Simulation summary

[WC] Ba2ZrTiO6 in P4mm, on the lattice of Pb2ZrTiO6: computed bandgap = 2.0 eV [experiment: unstrained Ba2ZrTiO6 (alloy, Pm-3m): band gap 3.3 eV (diffuse reflectance)]
[SevenNet-l3i5 (machine-learned potential)] copper(I) sulfide (Cu₂S) in Cmcm, orthorhombic: formation energy = -0.1 eV atom⁻¹ [experiment: Cu2S (P21/c): formation enthalpy -19 kcal/mol (crystalline, from alpha sulfur)]
[DFT-PBE] Li₂BiNbO₆ in R3, rhombohedral: mass density = 5.995 g cm⁻³, average nearest-neighbor distance ⟨dNN⟩ = 1.984 Å, unit-cell parameter a = 5.280 Å, c-axis lattice parameter = 14.17 Å, average nearest-neighbor distance at the 6-coordinate Bi site = 2.140 Å
[PET-OMAD-S (machine-learned potential)] ZrPt3Si3Ge in Pm, -2% biaxial strain in the (001) plane: atomic volume = 15 Å³/atom